r²SCAN predicts that orthorhombic LaMg<sub>2</sub>VN<sub>4</sub> in Pmn2<sub>1</sub>, #31 (at 600 K) has a phononic part of the thermal conductivity for heat flow along the crystallographic a axis of 4.8 W/m·K, a lattice thermal conductivity along the b axis of 2.5 W/m·K and a lattice thermal conductivity along the c axis of 3.6 W/m·K.
r²SCAN predicts that alpha-RuP4 in P21/c has an rms vibrational amplitude of ruthenium along a single axis at T = 298 K of 0.052 angstrom and an rms vibrational amplitude of phosphorus along a single axis at T = 298 K of 0.060 angstrom.
r²SCAN gives Sr2InAlS5 in Cmc21 a low-frequency dielectric constant of 14.5.
r²SCAN predicts that monoclinic Ca<sub>3</sub>Ga<sub>2</sub>N<sub>4</sub> in C2/m, #12 has a gravimetric heat capacity at constant volume (298 K) of 0.571 kJ/(kg K).
r²SCAN gives RbSbB2O6 in Cc an upper bound on the polarization switching barrier of 545 meV/atom, an upper bound on the ideal switching field of 277 MV/cm and a total-energy difference E(nonpolar reference) − E(polar) of 464 meV/atom.
r2SCAN+rVV10 gives triclinic AgAu<sub>2</sub>F<sub>12</sub> in P-1, #2 a nearest-neighbour bond length d(Au–F) of 1.87 angstrom and a nearest-neighbour bond length d(Ag–F) of 2.10 angstrom.
GGA-PBEsol gives FeCo2Ge2 in Pmma a λ<sub>ep</sub> (minority spin) of 0.50 and an electron–phonon transport coupling constant λ<sub>tr</sub> for minority-spin carriers of 0.46.
HSE06 with spin–orbit coupling gives electrons in the conduction band of orthorhombic ordered Cd<sub>0.5</sub>Zn<sub>0.5</sub>S in Pna2<sub>1</sub>, #33 a Seebeck coefficient S at T = 900 K and doping concentration 1e+18 cm⁻³ of -426 μV/K, a Seebeck coefficient S at T = 900 K and doping concentration 1e+19 cm⁻³ of -235 μV/K and a Seebeck coefficient S at T = 900 K and doping concentration 1e+20 cm⁻³ of -85 μV/K.
r²SCAN gives CsHSO4 in P21/c an electronic contribution to the dielectric constant of 2.27, a phonon contribution to the static permittivity of 3.23, a refraction index of 1.51, a birefringence of 0.041, a sub-bandgap reflectance of 0.041 and an electronic polarizability α<sub>e</sub> of 8.18 Å³ per formula unit.
r2SCAN+U gives SrMnSi2O6 in C2/c a phonon cutoff frequency of 1137 cm⁻¹, a highest zone-centre LO frequency of 1112 cm⁻¹, an arithmetic mean of the phonon frequencies of 444 cm⁻¹, a Θ<sub>D</sub> from the first moment of the phonon DOS of 851 K, a largest gap in the vibrational density of states (VDOS) of 149 cm⁻¹ and a zero-point energy (ZPE) of 82.5 meV/atom.
HSE06 with spin–orbit coupling gives monoclinic AuGe<sub>2</sub>S<sub>2</sub> in C2/m, #12 a 300 K thermoelectric power (TEP) without doping of 16 μV/K, a 600 K thermoelectric power (TEP) without doping of 22 μV/K and a 900 K thermoelectric power (TEP) without doping of 23 μV/K.
r2SCAN+U gives monoclinic FePd<sub>2</sub>F<sub>8</sub> in C2/m, #12 (remark: has imaginary modes; without LO-TO splitting) a highest Γ-point phonon frequency of 589 cm⁻¹.
r²SCAN gives AlB2-type BaGa2 in P6/mmm a Δa/a (%) per 1% ΔV/V of 0.30 and a percent change in lattice parameter c per 1% change in volume of 0.39.
r²SCAN predicts that Ge2Ta2O8(SO4) in Cc has a largest longitudinal piezoelectric stress constant of 0.47 C/m², a maximum d<sub>33</sub> over all directions of 4.7 pC/N, a largest shear piezoelectric modulus d of 10.2 pC/N, a max. longitudinal piezo voltage constant g of 51.8 mV m/N, a largest squared thickness coupling factor of 1.9 % and a maximum effective transverse piezoelectric stress constant of a clamped thin film of 0.35 C/m².
r²SCAN gives rhombohedral MoTeS in R3m, #160 a powder SHG coefficient of 39.2 pm/V, a d<sub>max</sub> for E(2ω) ∥ E(ω) of 93.5 pm/V and a Miller's ratio of 0.015 pm/V.
r2SCAN and HSE06 predicts that monoclinic SrPd<sub>2</sub>F<sub>8</sub> in C2/m, #12 has an electronic contribution to the dielectric constant of 2.92, a phonon contribution to the static permittivity of 3.29, a refraction index of 1.71, a birefringence of 0.257, a sub-bandgap reflectance of 0.069 and an electronic polarizability α<sub>e</sub> of 15.5 Å³ per formula unit.
r2SCAN with spin–orbit coupling gives stannite Cu<sub>2</sub>HgSnSe<sub>4</sub> (remark: The undoped crystal's own electrons and holes change the coefficient by 10 μV/K or more up to 10¹⁹ per cm³ at 300 K, up to 10²⁰ at 600 K and up to 10²⁰ at 900 K, and the second set's often at heavier doping and lower temperature too. Those values, of which some even have their sign reversed, hang on the gap, and on giving electrons and holes the same relaxation time. r2SCAN can close a real gap) a thermoelectric power of the undoped crystal at 300 K with density-of-states scattering of -79 μV/K, a thermoelectric power of the undoped crystal at 600 K with density-of-states scattering of -56 μV/K and a thermoelectric power of the undoped crystal at 900 K with density-of-states scattering of -56 μV/K.
r2SCAN with spin–orbit coupling predicts that hole transport in orthorhombic germanium monosulfide has a Seebeck coefficient S at T = 300 K and doping concentration 1e+18 cm⁻³ of 518 μV/K, a Seebeck coefficient S at T = 300 K and doping concentration 1e+19 cm⁻³ of 322 μV/K, a Seebeck coefficient S at T = 300 K and doping concentration 1e+20 cm⁻³ of 143 μV/K and a Seebeck coefficient S at T = 300 K and doping concentration 1e+21 cm⁻³ of 67 μV/K.
r²SCAN predicts that MgAlO(PO4) in P21/c (at 300 K) has a phononic part of the thermal conductivity for heat flow along the crystallographic a axis of 8.7 W/m·K, a lattice thermal conductivity along the b axis of 9.8 W/m·K and a lattice thermal conductivity along the c axis of 11 W/m·K.
HSE predicts that monoclinic Sr<sub>2</sub>GdSbO<sub>6</sub> in P2<sub>1</sub>/c, #14 has an electronic contribution to the dielectric constant of 3.63, a refraction index of 1.90, a birefringence of 0.008, a sub-bandgap reflectance of 0.097 and an electronic polarizability α<sub>e</sub> of 16.0 Å³ per formula unit.
PBEsol with spin–orbit coupling predicts that CuAgAu2 in P4/mmm has an ω<sub>p</sub> (E ∥ a) of 7.8 eV and a plasma energy along the c axis of 7.5 eV.
r²SCAN predicts that trigonal AgAlS<sub>2</sub> (silver aluminium sulfide) in P3m1, #156 has a V/N of 18.4 Å³/atom. Experiment gives it a volume of 18.14 Å³/atom (diffraction).
r2SCAN with spin–orbit coupling gives BaAsF in Cmcm (remark: The undoped crystal's own electrons and holes change the coefficient by 10 μV/K or more up to 10²⁰ per cm³ at 300 K, up to 10²¹ at 600 K and up to 10²¹ at 900 K, and the second set's often at heavier doping and lower temperature too. Those values, of which some even have their sign reversed, hang on the overlap, and on giving electrons and holes the same relaxation time. r2SCAN can close a real gap. HSE06 gives these bands no gap) a relaxation-time-normalized electrical conductivity of the undoped crystal parallel to the a axis at 300 K of 100 ×10¹⁸ per Ω m s, a relaxation-time-normalized electrical conductivity of the undoped crystal parallel to the a axis at 600 K of 100 ×10¹⁸ per Ω m s, a relaxation-time-normalized electrical conductivity of the undoped crystal parallel to the a axis at 900 K of 100 ×10¹⁸ per Ω m s, a relaxation-time-normalized electrical conductivity of the undoped crystal parallel to the b axis at 300 K of 0.44 ×10¹⁸ per Ω m s, a relaxation-time-normalized electrical conductivity of the undoped crystal parallel to the b axis at 600 K of 0.43 ×10¹⁸ per Ω m s and a relaxation-time-normalized electrical conductivity of the undoped crystal parallel to the b axis at 900 K of 0.43 ×10¹⁸ per Ω m s.
r²SCAN predicts that orthorhombic Li<sub>2</sub>(OH)I in Pnma, #62 has a highest longitudinal-optic (LO) polar mode frequency of 3700 cm⁻¹.
r2SCAN with spin–orbit coupling predicts that rhombohedral TlTbS<sub>2</sub> in R-3m, #166 has a thermoelectric power of the undoped crystal parallel to the a axis at 900 K of 251 μV/K and an intrinsic Seebeck coefficient along the c axis at 900 K of 632 μV/K.
r²SCAN gives orthorhombic Sr<sub>3</sub>Mg<sub>3</sub>In<sub>8</sub> in Immm, #71 an energy below which phonons contribute half of the electrical resistivity at 77 K of 7.9 meV.
r²SCAN gives monoclinic InNbO<sub>4</sub> (indium niobate) in C2/m, #12 (at 600 K) a median mean free path Λ of thermal energy carriers of 13 nm, a median group speed of heat-conducting phonon modes of 2.9 km/s and a median lifetime of heat-carrying phonons of 3.4 ps.
PBEsol with spin–orbit coupling gives rock-salt lanthanum monotelluride in Fm-3m, #225 an rms Fermi velocity √⟨v_F²⟩ of 0.65 ×10⁶ m/s, an Allen–Dynes logarithmically averaged phonon energy of 9.1 meV, a root-mean-square phonon energy ħω_2 weighted by electron–phonon coupling of 11 meV, an EPC constant λ × second moment of the phonon energy ⟨ω²⟩ of 48 meV², a phonon energy at which the cumulative electron-phonon coupling λ(ω) reaches half its total of 9.6 meV and a highest phonon energy ħω_max of 19 meV.
r²SCAN predicts that tetragonal Ca<sub>4</sub>BiAsO in I4mm, #107 has an rms vibrational amplitude of calcium along a single axis at T = 0 K of 0.054 angstrom, an rms vibrational amplitude of bismuth along a single axis at T = 0 K of 0.034 angstrom, an rms vibrational amplitude of arsenic along a single axis at T = 0 K of 0.045 angstrom and an rms vibrational amplitude of oxygen along a single axis at T = 0 K of 0.059 angstrom.
HSE gives hexagonal WMoSe<sub>4</sub> in P-6m2, #187 an electronic contribution to the dielectric constant of 12.0, a refraction index of 3.46, a birefringence of 1.348, a sub-bandgap reflectance of 0.304 and an electronic polarizability α<sub>e</sub> of 23.3 Å³ per formula unit.
r2SCAN+rVV10 predicts that trigonal BaCa<sub>2</sub>Se<sub>3</sub> in P-3m1, #164 has an rms vibrational amplitude of barium along a single axis at T = 298 K of 0.096 angstrom, an rms vibrational amplitude of calcium along a single axis at T = 298 K of 0.098 angstrom and an rms vibrational amplitude of selenium along a single axis at T = 298 K of 0.095 angstrom.
r2SCAN+rVV10 and r2SCAN predicts that cubic Ag<sub>3</sub>VTe<sub>4</sub> in P-43m, #215 has a Fröhlich coupling constant α for holes of 0.353, a h⁺ polaron binding energy of 3.9 meV, a hole polaron effective mass of 0.56 m₀ and a mean energy of the longitudinal polar phonons of 11 meV.